Calculated properties

compound & space group & case & observed & functional & volume per atom [Å³/atom] \\
\hline
L12 TiCo$_{3}$ & Pm-3m & biaxial ε$_{∥}$ = -3%, (110) plane & unstrained TiCo3 (Pm-3m): volume 11.80 Å³/atom (diffraction) & DFT (PBEsol) & 10.7 \\